pyrite-type RuTe$_{2}$, O$_\text{i}^{0}$ center, 24-atom cell
functional: r2SCAN
largest atomic shift in the host crystal: 0.580 Å

ZrMoN$_{2}$(11$\bar{2}$0) surface (P$\bar{6}$m2, no. 187), 6.0 Å film
functional: PBEsol
average distance from each atom to its closest neighbor: 2.063 Å
vertical distance between the film's topmost and bottommost nuclei: 4.596 Å
closest atom–atom distance: 1.990 Å

rock-salt ThN (Fm-3m), (001) surface, 7.7 Å film
functional: r²SCAN+rVV10
mean density of states in a window of roughly ±0.2 eV centred on E$_{F}$: 0.347 states/eV per atom

body-centered tetragonal Sn (I4/mmm, no. 139)
functional: r2SCAN
unit-cell parameter a: 4.026 Å
c-axis length: 3.347 Å
experiment: a = 3.182, c = 5.831 Å (diffraction)